Calculated properties

## CoNiCuSn2 (P3m1), in the CoNiCuAl2 lattice
PBEsol results
remark: without LO-TO splitting
highest zone-center phonon: 371 cm-1

## Sn2GePb5 (Cmm2), +2% biaxial strain parallel to (001)
r2SCAN results
remark: without LO-TO splitting
highest zone-center phonon: 181 cm-1

## LiK2BiF6 (R-3)
HSE06 results
remark: without LO-TO splitting
highest zone-center phonon: 463 cm-1

## wurtzite GaAs
r2SCAN results
remark: without LO-TO splitting
highest zone-center phonon: 265 cm-1
expt.: GaAs (P63mc): highest zone-centre phonon = 267 cm⁻¹ (nanostructure, Raman scattering at room temperature)

## Ta3Ga (P4/mmm)
r2SCAN results
remark: without LO-TO splitting
highest zone-center phonon: 205 cm-1

## B11 TiAg, +1.6% [110] uniaxial strain
HISS results
remark: without LO-TO splitting
highest zone-center phonon: 326 cm-1

## NbMnRuIr (F-43m), +1% biaxial strain in the (111) plane
PET-OMat-S (machine-learned potential) results
remark: without LO-TO splitting
highest zone-center phonon: 218 cm-1

## Cd2HgZnSe4 (R3m)
Stillinger-Weber (force field) results
remark: without LO-TO splitting
highest zone-center phonon: 312 cm-1

## La2Rh (R-3m), -1.6% biaxial strain parallel to (0001)
PBEsol results
remark: without LO-TO splitting
highest zone-center phonon: 131 cm-1

## W3S5Se (P3m1)
r2SCAN+D3(BJ) results
remark: without LO-TO splitting
highest zone-center phonon: 441 cm-1

## ScInS3 (R3c), on the lattice of ScBiS3
PBEsol results
remark: without LO-TO splitting
highest zone-center phonon: 298 cm-1

## NiAuSn (I4/mmm), -0.75% uniaxial strain along [100]
r2SCAN results
remark: without LO-TO splitting
highest zone-center phonon: 199 cm-1

## AlPS4 (I-4)
PET-OMat-S (machine-learned potential) results
remark: without LO-TO splitting
highest zone-center phonon: 524 cm-1

## PtS (P4_2/mmc)
PBEsol results
remark: without LO-TO splitting
highest zone-center phonon: 475 cm-1

## Li4OI2 (I4/mmm)
SevenNet-0 (machine-learned potential) results
remark: without LO-TO splitting
highest zone-center phonon: 529 cm-1

## GaAlN2 (R-3m), at 1.5 GPa
r2SCAN results
remark: without LO-TO splitting
highest zone-center phonon: 721 cm-1

## Ti2S (P6_3/mmc)
r2SCAN results
remark: without LO-TO splitting
highest zone-center phonon: 359 cm-1

## Ge3Bi2SeTe5 (R3m)
r2SCAN+rVV10 results
remark: without LO-TO splitting
highest zone-center phonon: 195 cm-1

## HgZn3STe3 (P3m1), +2.4% biaxial strain in the (10-10) plane
MACE-MPA-0 (machine-learned potential) results
remark: without LO-TO splitting
highest zone-center phonon: 259 cm-1

## NaScBi2O6 (R3), +1.5% biaxial strain in the (0001) plane
r2SCAN results
remark: without LO-TO splitting
highest zone-center phonon: 550 cm-1

## CN (Pnnm)
HSE06 results
remark: without LO-TO splitting
highest zone-center phonon: 1401 cm-1
expt.: CN (Pbca): highest zone-centre phonon = 2340 cm⁻¹ (20 K, Raman spectroscopy)

## ordered SrGe0.5Si0.5N2 (I-4)
PBEsol results
remark: without LO-TO splitting
highest zone-center phonon: 833 cm-1

## PbSi7C2Ge6 (Imm2)
PBEsol results
remark: without LO-TO splitting
highest zone-center phonon: 624 cm-1

## WAlS4 (Cmmm), [100], [001] shear strain component = +3.6%
optPBE-vdW results
remark: without LO-TO splitting
highest zone-center phonon: 432 cm-1

## Ba2SnTe3 (P-3m1)
PBEsol results
remark: without LO-TO splitting
highest zone-center phonon: 126 cm-1

## Cs2SrCdCl6 (Fm-3m), +0.8% biaxial strain in the (110) plane
r2SCAN+D4 results
remark: without LO-TO splitting
highest zone-center phonon: 284 cm-1

## SbAsO4 (I4_1md)
r2SCAN results
remark: without LO-TO splitting
highest zone-center phonon: 757 cm-1

## BeCdGe2Bi4 (I-4)
PBEsol results
remark: without LO-TO splitting
highest zone-center phonon: 409 cm-1

## AgCuCdSiSe4 (I-4), +2.4% [110] uniaxial strain
SevenNet-0 (machine-learned potential) results
remark: without LO-TO splitting
highest zone-center phonon: 359 cm-1

## PbSi5 (C2/m)
PBEsol results
remark: without LO-TO splitting
highest zone-center phonon: 490 cm-1

## HfSn2S6 (R-3)
HSE06+D3(BJ) results
remark: without LO-TO splitting
highest zone-center phonon: 343 cm-1

## LaIn2Al (P4/mmm)
r2SCAN results
remark: without LO-TO splitting
highest zone-center phonon: 199 cm-1